Calculated properties

TaNb2WSe8 (Pmm2) by r2SCAN+D3(BJ)-ATM -> average volume per atom 22.1 Å³ per atom
Fe6Co2MnNi (P4mm), P4mm order with 0% unlike pairs by MEAM (force field) -> average volume per atom 11.7 Å³ per atom
Nb5B6 (Cmmm), -2.4% biaxial strain in the (100) plane by PBEsol -> average volume per atom 10.2 Å³ per atom
Sr2CaBN3 (P4/mmm) by PBEsol -> average volume per atom 16.2 Å³ per atom
Ti₆W₅Al intermetallic (Immm), under uniaxial strain of +1.5% in the [100] direction by EAM (force field) -> average volume per atom 16.9 Å³ per atom
Ba₂RuPbS₆ (barium ruthenium lead sulfide) (P4/mmm) by PBEsol -> average volume per atom 24.4 Å³ per atom
Cu₃In₂Sb (copper indium antimonide) (P4/mmm) by PBEsol -> average volume per atom 17.3 Å³ per atom
Hf₈Mo intermetallic (I4/mmm) by r²SCAN -> average volume per atom 21.5 Å³ per atom
VMnIr₂ intermetallic (P4/mmm) by PBEsol (remark: doubtful) -> average volume per atom 13.0 Å³ per atom
Cu₈Ru intermetallic (I4/mmm) by WC -> average volume per atom 11.6 Å³ per atom
TiW2Cu (P4mm) by EAM (force field) (remark: doubtful: it relaxed to a cell whose proportions differ from the given one's by over 8%) -> average volume per atom 15.5 Å³ per atom
Mn₃Fe₃PdNi intermetallic (Cmcm) by PBEsol -> average volume per atom 11.9 Å³ per atom
2H-niobium diselenide by vdW-DF3-opt1 -> average volume per atom 21.7 Å³ per atom [experimental value: volume = 21.44 Å³/atom (diffraction)]
CaSb (calcium antimonide) (P6₃/mmc), (0001) in-plane biaxial strain of +4.5% by SG4 (remark: doubtful: the k-mesh, or the interpolation on it, may be too coarse) -> average volume per atom 33.6 Å³ per atom
BaNb₂O₆ (barium metaniobate) (Pmma), (001) in-plane biaxial strain of -1.2% by PBEsol -> average volume per atom 13.7 Å³ per atom [experimental value: unstrained BaNb2O6 (P21/c): volume = 13.86 Å³/atom (diffraction)]
Y₂ZnMnO₆ (yttrium zinc manganese oxide) (C2/m), (110)-layered antiferromagnetic order by PBEsol -> average volume per atom 10.9 Å³ per atom
WCr2PtC (P4/mmm), +0.5% biaxial strain in the (001) plane by HSE06 -> average volume per atom 13.0 Å³ per atom
Mg₂HfGeO₆ (R3), ordering with R3 symmetry, 46% of pairs unlike by HSE06 -> average volume per atom 10.5 Å³ per atom
HgS (Pnma) by rev-vdW-DF2 -> average volume per atom 24.8 Å³ per atom [experimental value: HgS (F-43m): volume = 25.05 Å³/atom (diffraction)]
Cd₂Al₂SiGeO₈F₂ (C2) by PBEsol -> average volume per atom 10.9 Å³ per atom
BaAg₂IrF₈ (barium silver iridium fluoride) (P2/m) by SevenNet-l3i5 (machine-learned potential) -> average volume per atom 16.8 Å³ per atom
ZrMnRh₂ intermetallic (P4/mmm) by PBEsol -> average volume per atom 15.2 Å³ per atom
Pd₆HfGe₄ (palladium hafnium germanide) (P6̄m2) by PBEsol -> average volume per atom 15.6 Å³ per atom
V₂MoS₆ (vanadium molybdenum sulfide) (P6̄m2) by rev-vdW-DF2 -> average volume per atom 17.8 Å³ per atom